First-principles data

r2SCAN+rVV10 gives Rb₂LiVS₄ (Fddd) a cell volume per atom of 27.1 Å^3/atom. In the lab, Rb2LiVS4 (Fddd) shows a volume of 27.53 Å³/atom (diffraction).
r2SCAN+rVV10 gives PdCrTe₄ (P2/m) an E_f of -0.35 eV/atom.
r2SCAN gives Fe₃Ir₂ (C2/m) a total magnetic moment per atom of 0.00 Bohr magnetons per atom.
diffusion Monte Carlo on cohesion (with LDA's fixed nodes, against r2SCAN+rVV10) gives cubic tripotassium antimonide (Fm-3m) a cohesive energy correction ΔE_coh from diffusion quantum Monte Carlo of -0.09 eV/atom.